- InGa2AlO6 in R-3: r2SCAN+D3(BJ)-ATM volume 10 Å³/atom
- AgHfPd in P4/nmm: SevenNet-l3i5 (machine-learned potential) shear modulus (Hill average) 31.36 GPa, Young's modulus (Hill average) 86.21 GPa, elastic constant C11 131.7 GPa, elastic constant C12 109.8 GPa, elastic constant C13 100.6 GPa, elastic constant C33 147.3 GPa
- La2MnCoSi6 in Amm2: r2SCAN+SOC volume 17 Å³/atom
- Ga3NSb2 in Cm: PBEsol density 6.012 g/cm³, mean distance to the nearest neighbour 2.201 Å, mean distance from Sb to its 4 nearest neighbours 2.632 Å
- orthorhombic Cu2ZnSiS4, -1.5% biaxial strain in the (001) plane: PBEsol (remark: without LO-TO splitting) highest zone-center phonon frequency 524 cm-1
- TaCoGe in P4/nmm, +1.5% uniaxial strain along [001], other dimensions held: PBEsol density of states within about 0.2 eV of the Fermi level 0.444 states/eV per atom, energy relative to the unstrained cell 3.858 meV/atom, uniaxial stress, positive in tension 5.921 GPa
- TiTe4 in P4/mcc: LAK formation energy -0.3 eV/atom
- SrCu2O3 in Cmmm, at 10 GPa: PBEsol (remark: doubtful) shortest distance from Cu to its first shell of neighbours 1.864 Å
- BaMg3La2 in P4/mmm: LDA volume 31 Å³/atom
- Y4S2TeSeH4 in C2/m: DD-r2SCANH calculated band gap 3.0 eV
- MnGa in P213: HSE06 (remark: doubtful; without LO-TO splitting) highest zone-center phonon frequency 203 cm-1
- InHfIr2 in I4/mmm: PBEsol density of states within about 0.4 eV of the Fermi level 0.245 states/eV per atom, highest zone-centre vibration of the computed cell 188.3 cm⁻¹
- Pb5SnTe6 in C2/m: r2SCAN lattice constant a 7.971 Å, lattice constant b 13.81 Å, lattice constant c 7.974 Å, density 7.706 g/cm³, mean distance to the nearest neighbour 3.229 Å, β of the conventional cell 109.4 °
- Ruddlesden-Popper Sr2TiO4 in I4/mmm, +1.5% shear strain between [001] and [110]: PBEsol calculated band gap 2.0 eV; vs experimental value: Sr2TiO4 (I4/mmm): optical gap = 3.46 eV (from a Tauc plot for an indirect gap, at an unstated temperature, by diffuse reflectance, on a powder)
- MgCd3HgSeTe4 in Cm: HSE06 calculated band gap 1.3 eV
- RbLi2ScP2 in P-3m1: PBEsol calculated band gap 0.9 eV